First-principles data

## W$_2$Se$_3$S, nanosheet, in-plane strain: +2%, biaxial
HSE06@PBE results
VBM depth below vacuum: 5.4 eV

## MgZnO$_2$ (R3m), under biaxial strain of +0.8% in the (0001) plane
DFT (PBEsol) results
ε$_⊥$ (normal to the (0001) plane): -0.602 %

## Ru$_5$Rh (Pmm2), under biaxial strain of +2% in the (001) plane
DFT (PBE) results
DOS within ~0.4 eV of E$_F$: 0.982 states/eV per atom
E$_{strained}$ − E$_{unstrained}$: 21.16 meV/atom
direction-averaged in-plane stress σ$_{ip}$ (positive for tension): 11.67 GPa

## hexagonal-diamond germanium (P6$_3$/mmc)
DFT (PBEsol) results
lattice parameter a: 4.006 Å
c lattice constant: 6.604 Å
theoretical density: 5.255 g cm⁻³
average nearest-neighbor distance ⟨d$_{NN}$⟩: 2.457 Å
experimental value: Ge (P63/mmc): a = 3.986, c = 6.577 Å (nanostructure, synchrotron X-ray diffraction); Ge (fcc, Fd-3m): density 5.32 g/cm³ (293 K)

## GaAl7N8 (Pm)
DFT (PBE) results
cell volume per atom: 11 Å^3/atom

## AuInSbCl (R3m), under an applied pressure of 1.5 GPa
PET-OMat-S (machine-learned potential) results
cell volume per atom: 28 Å^3/atom

## NaLiV2O4 (P-3m1)
PET-MAD-S 1.6 (machine-learned potential) results
cell volume per atom: 9 Å^3/atom

## Ga$_3$InP$_4$ (R3m)
DFT (PBEsol) results
enthalpy of formation: -0.3 eV/atom

## TaNbO$_5$ (Pm), under an applied pressure of 12 GPa
GW (G0W0 from PBE) results
calculated bandgap energy: 4.0 eV

## GeSc2Se2Te2 (I-4m2)
PET-MAD-S 1.6 (machine-learned potential) results
remark: without LO-TO splitting
maximum zone-center phonon frequency (no LO-TO splitting): 212 cm^-1

## KAgBr$_2$ (P$\bar{3}$m1)
DFT (r2SCAN) results
directionally averaged hole effective mass (harmonic mean): 1.165 mₑ

## hexagonal tungsten disulfide, under biaxial strain of +3% in the (0001) plane
r²SCAN+rVV10 results
lowest q = 0 optical phonon frequency ν$_{opt}$ (minus sign if imaginary): 24.07 cm^-1

## In3AlN4 (P3m1)
r²SCAN+rVV10 results
calculated bandgap energy: 0.6 eV

## Pb$_2$CoZnS$_4$ (P4/mmm), under an applied pressure of 1 GPa
DFT (PBEsol) results
net spin moment: 0.2 μB/atom

## GaAlB$_2$N$_4$ (P3m1), under an applied pressure of 2 GPa
PBE+D3(BJ) results
cell volume per atom: 10 Å^3/atom

## InAlN$_2$ (P3m1), uniaxially strained by +3% along [0001], zero transverse strain
DFT (PBE) results
remark: doubtful
average high-frequency dielectric constant: 7.413

## Ni$_6$SbS$_2$ (I4mm)
DFT-LDA results
DOS within ~0.2 eV of E$_F$: 0.773 states/eV per atom

## ReMoS$_3$Se (P3m1)
DFT-LDA results
DOS within ~0.2 eV of E$_F$: 0.380 states/eV per atom

## WMoTe4 (P-6m2), +1% biaxial strain in the (0001) plane
rev-vdW-DF2 results
cell volume per atom: 26 Å^3/atom

## MnFe$_2$ (C2/m), -2.4% [001] uniaxial strain
MEAM (force field) results
remark: doubtful
cell volume per atom: 12 Å^3/atom

## NiAs-type chromium monotelluride (P6$_3$/mmc), ε$_{biax}$ = +2% in the (0001) plane, all other strains zero
DFT (PBE) results
remark: not the ground state
net spin moment: 0.0 μB/atom
experimental value: unstrained CrTe (P63/mmc): saturation moment per atom 1.25 μB (0 K)

## Ba$_2$SrO$_3$ (P$\bar{3}$m1), under an applied pressure of 4 GPa
SevenNet-l3i5 (machine-learned potential) results
cell volume per atom: 20 Å^3/atom

## ScAlO3 (R32)
SevenNet-l3i5 (machine-learned potential) results
arithmetic mean of the Voigt and Reuss shear moduli: 95.93 GPa
isotropic Young's modulus in the Voigt–Reuss–Hill (VRH) scheme: 247.4 GPa
C$_{11}$: 352.6 GPa
C$_{12}$: 154.4 GPa
C$_{13}$: 117.0 GPa
C$_{33}$: 295.5 GPa
experimental value: ScAlO3 (perovskite, Pnma): shear modulus 140 GPa (isotropic aggregate)

## SnAs$_2$S$_2$Te$_2$ (I$\bar{4}$m2)
MACE-MPA-0 (machine-learned potential) results
remark: without LO-TO splitting
maximum zone-center phonon frequency (no LO-TO splitting): 255 cm^-1

## BiGaTa$_2$Se$_8$ (P2)
PBE+D3(BJ) results
mean Ga-site bond distance (CN = 6): 2.740 Å

## trigonal tellurium (P3$_2$21), -1.5% [1$\bar{1}$00] uniaxial strain
PBE+D3(BJ) results
mean strain normal to the load axis: 0.437 %

## YPbPS (P4/mmm)
RPBE results
remark: without LO-TO splitting
maximum zone-center phonon frequency (no LO-TO splitting): 201 cm^-1

## LaScAl$_2$O$_6$ (P$\bar{3}$m1)
rSCAN results
calculated direct band gap: 4.378 eV

## TaH2 (Fm-3m)
CHGNet 0.3.0 (machine-learned potential) results
lowest q = 0 optical phonon frequency ν$_{opt}$ (minus sign if imaginary): 943.3 cm^-1

## zinc-blende gallium nitride (F$\bar{4}$3m)
DFT (PBE) results
average electron effective mass: 0.14 mₑ
experimental value: electron mass 0.15 m_e (zincblende)

## manganese phosphorus trisulfide (C2/m), under biaxial strain of -0.5% in the (001) plane
rev-vdW-DF2 results
maximum first-shell bond length around sulfur: 2.043 Å
ε$_⊥$ (normal to the (001) plane): 0.207 %

## SbVS4 (P-6m2), no spin
PBE+D3(BJ) results
cell volume per atom: 19 Å^3/atom